DFT results

Crystal  Symmetry  Functional  Static dielectric constant  experiment
8H hexagonal perovskite Ta3Ba4LiO12  -  HSE06+D3  31.5  Ta3Ba4LiO12 (8H): static permittivity 28 (polycrystal, 298 K)
boron nitride (BN)  F-43m  r2SCAN+rVV10  6.9  static permittivity 7.1 (300 K, infrared reflectivity)
samarium monoaluminate (SmAlO3)  Pnma  revPBE  21.1  static permittivity 20.22 (by microwave dielectric measurement, on a dense polycrystal)
corundum-type Mg4Ta2O9  P-3c1  GGA-PBEsol  12.5  static permittivity 11.5 (ceramic, at microwave frequency)